VMoN2 (P-3m1)
functional: PET-OMat-S (machine-learned potential)
ΔH_f: -0.81 eV atom⁻¹

cubic BaSnO3, neutral vacant Ba site (Va(Ba)), pure-element reservoirs, 35-atom supercell
functional: PBEsol
formation energy E_f: 9.10 eV

Nb3CN2 (Amm2)
functional: r2SCAN
remark: doubtful: the average over energy may be far from the value at the Fermi level itself, and can even change the other way
electronic DOS in a window of about ±0.4 eV centered on the Fermi energy: 0.398 states/eV per atom

low cristobalite (SiO2), (100) surface plane, 12.7 Å thin film
functional: r2SCAN
VBM depth below vacuum: 7.23 eV
measured: SiO2 (amorphous): ionisation energy 9.4 eV

NiO (#166), Ni-site Sb (Sb(Ni)), sublattice concentration 1/14
functional: RPBE
remark: doubtful: the moment doesn't fit the electron count, so bands are partly filled on this k-mesh
calculated max. energy gap near E_F: 0.430 eV
calculated energy gap between occupied and unoccupied states: 0.000 eV
measured: undoped NiO (R-3m): band gap 3.5 eV (4 K, optical reflectivity)

Hg3SSeTe (#156)
functional: PBE
mean atomic volume: 31.5 A^3/atom

FeCoNi (Imm2), (010) surface, 7.0 Å film
functional: LDA
mean nearest-neighbour (NN) spacing: 2.393 Å
slab thickness d between the centres of the outermost atoms: 5.188 Å
minimum interatomic distance: 2.389 Å

Co4Cu (#71), (001) surface plane, 6.1 Å thin film
functional: LDA
electronic DOS in a window of about ±0.2 eV centered on the Fermi energy: 1.000 states/eV per atom
spin polarisation near the Fermi level: -68.43 %
maximum atom-resolved spin moment: 1.793 μ_B

CaTiO2Te (#156), (11-20) surface plane, 3.7 Å thin film
functional: PBE
CBM depth below vacuum: 3.10 eV

wurtzite BN, (11-20) surface plane, 8.9 Å thin film
functional: non-SCC DFTB+LJ (tight binding)
γ_surf: 1.48 J/m2

Na2AuAs (Cmcm)
functional: GW (G0W0 from PBEsol)
calculated band-gap energy: 0.56 eV

Ga3PAs2 (#44), (100) surface plane, 4.0 Å thin film
functional: PET-OMat-S (machine-learned potential)
γ_surf: 0.48 J/m2